Crystal	Space group	experiment	Method	Formation energy [eV/atom]
NbCo4Be2Si2	P4/mmm	-	DFT (r2SCAN)	-0.3
LiLaTi2O6	R3	-	DFT (r2SCAN)	-3.3
SrI2	Pnnm	SrI2 (Pbca): formation enthalpy = -135.5 kcal/mol (298 K)	vdW-DF3-opt2	-1.7
BaMg2Sb2	P-3m1	-	DFT-PBE	-0.8
TaOsSi	Ima2	-	DFT-PBE	-0.5
BaGa2Sb2O7	R32	-	DFT (r2SCAN)	-2.0
OsAsPo	P21/c	-	DFT (r2SCAN)	-0.1
HfZr2Ir3Sb3	Imm2	-	DFT (r2SCAN)	-1.1
AgBiI4	P2/m	-	hybrid DFT (HSE06)	-0.5
tetrahedral lithium iron dioxide	-	LiFeO2 (alloy, Fm-3m): formation enthalpy = -750.7 kJ/mol (solution calorimetry)	r2SCAN+U	-1.9
Lu2Pd2Sn	P4/mbm	-	DFT (r2SCAN)	-0.9
ZrIBr	R-3	-	r2SCAN+rVV10	-1.2
BaO2H2(O2)	P-1	-	DFT (r2SCAN)	-1.2
Li4Ba3Sb4	Immm	-	DFT-PBE	-0.9
FeGaAl11	Cm	-	DFT-PBE	-0.1
RbPtAuSe2	Cmcm	-	r2SCAN+rVV10	-0.6